DFT results

r²SCAN predicts that tetragonal Fe2MnRh (space group I-4m2, No. 119) has a cell volume per atom of 12.9 A^3/atom.
r²SCAN gives rhombohedral CdF6Li2Zn (space group R3, No. 146) a cell volume per atom of 11.0 A^3/atom.
r²SCAN predicts that monoclinic Au3Ca3Cu (space group C2/m, No. 12) has a cell volume per atom of 23.3 A^3/atom.
r²SCAN gives tetragonal InRu5V4 (space group P4/mmm, No. 123) a cell volume per atom of 14.1 A^3/atom.
r2SCAN+rVV10 gives triclinic C22H18N4O2 (space group P-1, No. 2) a cell volume per atom of 9.2 A^3/atom. As measured, it has a volume of 9.65 Å³/atom (100 K, diffraction).
r2SCAN+rVV10 gives Tl2BaThBr8 (space group Pmmm) a cell volume per atom of 35.3 A^3/atom.
r²SCAN gives hexagonal Ga3Ge2NiSc3 (space group P-62m, No. 189) a cell volume per atom of 16.8 A^3/atom.
r²SCAN predicts that La2NiN (space group Cmcm) has a cell volume per atom of 20.5 A^3/atom.